Within DFT (PBEsol), LaAu4In in F-43m, no. 216 is found to have a bulk modulus of 117 GPa.
Within PET-OMat-S (machine-learned potential), Ni3Sb in Pm-3m, no. 221 is found to have a volume of 12.9 Å³ per atom. When Ni3Sb (Pmmn) is measured, the volume is 13.02 Å³/atom (diffraction).
NiAu2Zn in P4/mmm, no. 123 was studied in r2SCAN meta-GGA, where its density of states within about 0.4 eV of the Fermi level equals 0.375 states/eV per atom.
Within GFN1-xTB (tight binding), NbSeS in P3m1, no. 156 ((2+2) SL) is found to have a volume of 16.1 Å³ per atom.
Eu2Li2Te2HF in P2_1/m, no. 11 ((2+2) SL) was studied in DFT (PBEsol), where its bulk modulus equals 42 GPa.
Within r2SCAN meta-GGA, In in R-3m is found to have a density of states within about 0.4 eV of the Fermi level of 0.393 states/eV per atom.
Within r2SCAN meta-GGA, Zr4SeS in C2/m is found to have a density of states within about 0.4 eV of the Fermi level of 0.544 states/eV per atom.
Within HSEsol, Ag2Cd2InGa in Pm, no. 6 is found to have a density of states within about 0.4 eV of the Fermi level of 0.232 states/eV per atom.
Within r2SCAN meta-GGA, Cr2TiTe2Se2 in Cm, no. 8 ((1+1) SL) is found to have a formation energy of -0.79 eV per atom.
SmInTeSe in R3m, no. 160 ((1+1) SL) was studied in PET-OMat-S (machine-learned potential), where its elastic Debye temperature equals 181.8 K.
TaNbMn2Ni4 in P4/nmm, no. 129 ((2+2) SL) was studied in r2SCAN meta-GGA, where its density of states within about 0.4 eV of the Fermi level equals 0.659 states/eV per atom, its spin polarisation near the Fermi level equals -48.09 % and its largest spin moment on one atom equals 3.040 μB.
2H-CrS2 in P6_3/mmc, no. 194 was studied in r2SCAN+D3(BJ), where its formation energy equals -0.71 eV per atom.